Within DFT (LDA), the (010) surface plane of orthorhombic TaFeP (space group Pnma, No. 62) (3.5 Å film) (remark: doubtful) is found to have an average nearest-neighbour interatomic distance of 2.300 Å, a film thickness (nucleus to nucleus) of 2.405 Å and a smallest interatomic separation of 2.265 Å.
A substitutional S impurity at the N site (SN) (site 3 of 8) in monoclinic ordered Ge₀.₅Si₂.₅N₄ (space group Pm, No. 6) (1 in 16) was studied in DFT-PBE, where its total spin magnetic moment of the cell equals 1 μ_B and its maximum spin magnetic moment on a single atom equals 0.046 μ_B.
Within MACE-MPA-0 (machine-learned potential), tetragonal La₂RuMnSi₂ (space group P-4m2, No. 115) is found to have a V/N of 21.4 Å^3/atom.
Within PBEsol+D3(BJ), Ga substituting for Cd (site 2 of 4) in Cd4SeTe3 (space group Pm) (1 in 16) is found to have a theoretical energy separation between the highest filled and lowest empty states of 0.000 eV.
A sheet of ScInNb2S4Se4 (space group Cm) (2 layers) was studied in PBE+D3(BJ), where its vacuum work function equals 5.56 eV.
The (010) surface plane of monoclinic ordered ZrSi₀.₅Ge₀.₅ (space group P2₁/m, No. 11) (5.8 Å film) was studied in rev-vdW-DF2, where its theoretical band gap equals 0.00 eV.
Measurements on ZnSiO3 (C2/c) find a volume of 11.05 Å³/atom (diffraction). monoclinic zinc metasilicate (space group C2/m, No. 12) was studied in rigid-ion Morse (force field) (remark: doubtful: it relaxed to a cell whose proportions differ from the given one's by over 8%), where its V/N equals 10.8 Å^3/atom.
Within PET-MAD-S 1.6 (machine-learned potential), the (010) surface plane of monoclinic ordered Hf₀.₅Zr₀.₅O₂ (space group P2₁/m, No. 11) (5.4 Å film) (remark: doubtful: the cell's symmetry or starting geometry may have kept it from a lower structure) is found to have a surface formation energy of 1.93 J m⁻².